DFT results

DFT (PBE) gives AlB2-type yttrium diboride a volume of 12 Å³/atom. Experiment gives YB2 (P6/mmm) a volume of 11.98 Å³/atom (diffraction).

DFT (PBEsol) predicts that copper gallium sulfide in No. 166 has a volume of 19 Å³/atom. When CuGaS2 (I-42d) is measured, the volume is 18.72 Å³/atom (diffraction).